Simulation summary

We ran HSE06+D3 on C1 F2 Sc2 (R3̄m) (ε_biax = +0.75% in the (0001) plane) and found that its lattice constant a is 3.287 Å, its lattice constant c is 21.51 Å, its density is 3.464 g/cm³, its mean distance to the nearest neighbour is 2.219 Å, its shortest distance from C to its first shell of neighbours is 2.274 Å and its longest distance from C to its first shell of neighbours is 2.274 Å.
When Hg7 Se6 Te1 (R3m) (P = 0.5 GPa) is calculated with DFT-r2SCAN, the lattice constant a is 4.398 Å, the lattice constant c is 75.42 Å, the density is 7.910 g/cm³, the mean distance to the nearest neighbour is 2.676 Å, the shortest distance from Hg to its first shell of neighbours is 2.641 Å and the longest distance from Hg to its first shell of neighbours is 2.829 Å.
When Al1 Ga1 Sb2 (R3m) (P = 4 GPa) is calculated with DFT-r2SCAN, the lattice constant a is 4.266 Å, the lattice constant c is 20.89 Å, the density is 5.149 g/cm³, the mean distance to the nearest neighbour is 2.608 Å, the shortest distance from Sb to its first shell of neighbours is 2.604 Å and the longest distance from Sb to its first shell of neighbours is 2.622 Å.
We ran DFT-r2SCAN on As1 Ga2 In2 Sb3 (P3m1) (ε_biax = -3% in the (0001) plane) and found that its lattice constant a is 4.265 Å, its lattice constant c is 14.77 Å, its density is 5.775 g/cm³, its mean distance to the nearest neighbour is 2.632 Å, its shortest distance from Sb to its first shell of neighbours is 2.628 Å and its longest distance from Sb to its first shell of neighbours is 2.819 Å.
When Al1 Ga1 In2 O6 (P6̄m2) is calculated with DFT-r2SCAN, the lattice constant a is 3.293 Å, the lattice constant c is 11.97 Å, the density is 6.237 g/cm³, the mean distance to the nearest neighbour is 1.962 Å, the shortest distance from In to its first shell of neighbours is 2.183 Å and the longest distance from In to its first shell of neighbours is 2.183 Å.
When GaAl3N2Sb2 (Cmm2) is calculated with DFT-r2SCAN, the lattice constant a is 6.263 Å, the lattice constant b is 8.294 Å, the lattice constant c is 5.801 Å, the density is 4.653 g/cm³ and the mean distance to the nearest neighbour is 2.163 Å.
We ran DFT-r2SCAN on CaS3 (Aea2) (-0.75% biaxial strain in the (001) plane) and found that its lattice constant a is 6.671 Å, its lattice constant b is 7.731 Å, its lattice constant c is 6.895 Å, its density is 2.545 g/cm³, its mean distance to the nearest neighbour is 2.271 Å and its shortest distance from S to its first shell of neighbours is 2.072 Å.
In experiments on GeSSe (β), the density is 3.6 g/cm³ (phase obtained by shock compression). We ran r2SCAN+D3(BJ) on GeSSe (Cmmm) and found that its lattice constant a is 8.309 Å, its lattice constant b is 10.35 Å, its lattice constant c is 3.616 Å, its density is 3.925 g/cm³, its mean distance to the nearest neighbour is 2.275 Å and its mean distance from Ge to its 4 nearest neighbours is 2.298 Å.
When C2 Mg1 Mn1 O6 (R3̄) is calculated with DFT-HSE06, the lattice constant a is 4.705 Å, the lattice constant c is 15.41 Å, the density is 3.361 g/cm³, the mean distance to the nearest neighbour is 1.455 Å, the shortest distance from Mn to its first shell of neighbours is 2.212 Å and the longest distance from Mn to its first shell of neighbours is 2.212 Å.
As measured, unstrained Bi2Te2Se (R-3m) has a = 4.281, c = 29.922 Å (powder X-ray diffraction). As measured, unstrained Bi2Te2Se (kawazulite, R-3m) has a density of 7.5 g/cm³. When tetradymite-type Bi₂Te₂Se (R3̄m) (uniaxial strain ∥ [11̄00]: +1.5%) is calculated with r2SCAN+D3(BJ), the lattice constant a is 4.347 Å, the lattice constant c is 30.63 Å, the density is 7.543 g/cm³, the mean distance to the nearest neighbour is 3.054 Å, the shortest distance from Te to its first shell of neighbours is 3.043 Å and the longest distance from Te to its first shell of neighbours is 3.051 Å.
As measured, unstrained C1 Si1 (6H, P63mc) has a density of 3.21 g/cm³. We ran DFT-r2SCAN on C1 Si1 (I2₁2₁2₁) (ε_biax = -1% in the (001) plane) and found that its lattice constant a is 4.334 Å, its lattice constant b is 4.432 Å, its lattice constant c is 9.031 Å, its density is 3.071 g/cm³, its mean distance to the nearest neighbour is 1.792 Å and its shortest distance from Si to its first shell of neighbours is 1.919 Å.
When LuNi4Au (F-43m) is measured, a = 6.948 Å (MgSnCu4 type, X-ray powder diffraction). When LuNi4Au (F-43m) is calculated with DFT-r2SCAN, the lattice constant a is 6.845 Å, the density is 12.56 g/cm³ and the mean distance to the nearest neighbour is 2.551 Å.
We ran DFT-r2SCAN on CuGeAs2 (I-42d) and found that its lattice constant a is 5.583 Å, its lattice constant c is 10.91 Å, its density is 5.588 g/cm³, its mean distance to the nearest neighbour is 2.374 Å and its mean distance from Ge to its 4 nearest neighbours is 2.452 Å.
In the lab, unstrained ZnSnP2 (chalcopyrite, I-42d) shows a = 5.65, c = 11.3 Å (298 K) and a density of 4.52 g/cm³ (298 K, X-ray). We ran DFT-HSE06 on chalcopyrite ZnSnP2 (I-42d) (+1.6% uniaxial strain along [001]) and found that its lattice constant a is 5.640 Å, its lattice constant c is 11.53 Å, its density is 4.457 g/cm³, its mean distance to the nearest neighbour is 2.433 Å, its shortest distance from Zn to its first shell of neighbours is 2.404 Å and its longest distance from Zn to its first shell of neighbours is 2.404 Å.
When C1 Hf2 N2 Nb2 (Imm2) is calculated with DFT-r2SCAN, the lattice constant a is 4.444 Å, the lattice constant b is 4.523 Å, the lattice constant c is 8.953 Å, the density is 10.76 g/cm³ and the mean distance to the nearest neighbour is 2.188 Å.
When Nb1 W1 (Cmmm) (P = 10 GPa) is calculated with DFT-r2SCAN, the lattice constant a is 3.177 Å, the lattice constant b is 4.499 Å, the lattice constant c is 4.513 Å, the density is 14.25 g/cm³, the mean distance to the nearest neighbour is 2.754 Å and the shortest distance from Nb to its first shell of neighbours is 2.754 Å.
We ran r2SCAN+rVV10 on 1T-MnSe₂ and found that its lattice constant a is 3.572 Å, its lattice constant c is 5.664 Å, its density is 5.648 g/cm³, its mean distance to the nearest neighbour is 2.486 Å, its shortest distance from Se to its first shell of neighbours is 2.486 Å and its longest distance from Se to its first shell of neighbours is 2.486 Å.
We ran r2SCAN+D3(BJ) on Cl2 Se2 Th1 (C2/m) (ε_biax = +1.5% in the (001) plane) and found that its lattice constant a is 7.049 Å, its lattice constant b is 13.55 Å, its lattice constant c is 6.776 Å, its density is 5.076 g/cm³, its mean distance to the nearest neighbour is 2.622 Å and its shortest distance from Cl to its first shell of neighbours is 2.795 Å.
Experimentally, F1 Tl1 (P4/nmm) at ambient pressure has a = 3.783, c = 6.123 Å (diffraction). Experimentally, F1 Tl1 (Pbcm) at ambient pressure has a density of 8.23 g/cm³ (277 K). When F1 Tl1 (P4/nmm) (P = 1.5 GPa) is calculated with r2SCAN+rVV10, the lattice constant a is 3.593 Å, the lattice constant c is 5.989 Å, the density is 9.595 g/cm³, the mean distance to the nearest neighbour is 2.416 Å, the shortest distance from F to its first shell of neighbours is 2.416 Å and the longest distance from F to its first shell of neighbours is 2.663 Å.
When As2 Ga6 In1 P5 (R3m) is calculated with DFT-r2SCAN, the lattice constant a is 3.937 Å, the lattice constant c is 67.88 Å, the density is 4.581 g/cm³ and the mean distance to the nearest neighbour is 2.391 Å.
We ran DFT-r2SCAN on Al2 Co3 Ge2 (Immm) and found that its lattice constant a is 3.862 Å, its lattice constant b is 3.992 Å, its lattice constant c is 11.51 Å, its density is 7.037 g/cm³, its mean distance to the nearest neighbour is 2.378 Å and its shortest distance from Al to its first shell of neighbours is 2.408 Å.
When C1 Ge4 Sn1 (I4̄m2) is calculated with DFT-r2SCAN, the lattice constant a is 3.846 Å, the lattice constant c is 16.73 Å, the density is 5.652 g/cm³, the mean distance to the nearest neighbour is 2.324 Å, the shortest distance from C to its first shell of neighbours is 2.188 Å and the longest distance from C to its first shell of neighbours is 2.188 Å.
In the lab, unstrained MoSe2 (3-layer polytype, R3m) shows a = 3.292, c = 19.392 Å (powder). In the lab, unstrained MoSe2 (hexagonal, P63/mmc) shows a density of 6.9 g/cm³ (298 K). We ran r2SCAN+D3(BJ) on 3R-MoSe2 (R3m) (+1.2% biaxial strain in the (0001) plane) and found that its lattice constant a is 3.345 Å, its lattice constant c is 19.31 Å, its density is 6.759 g/cm³, its mean distance to the nearest neighbour is 2.535 Å, its shortest distance from Mo to its first shell of neighbours is 2.535 Å and its longest distance from Mo to its first shell of neighbours is 2.536 Å.
In the lab, Ta1 Te4 (P4/mcc) shows a = 6.51, c = 6.81 Å (powder X-ray diffraction). When Ta1 Te4 (P4/mcc) is calculated with DFT-r2SCAN, the lattice constant a is 6.625 Å, the lattice constant c is 6.924 Å, the density is 7.555 g/cm³ and the mean distance to the nearest neighbour is 2.892 Å.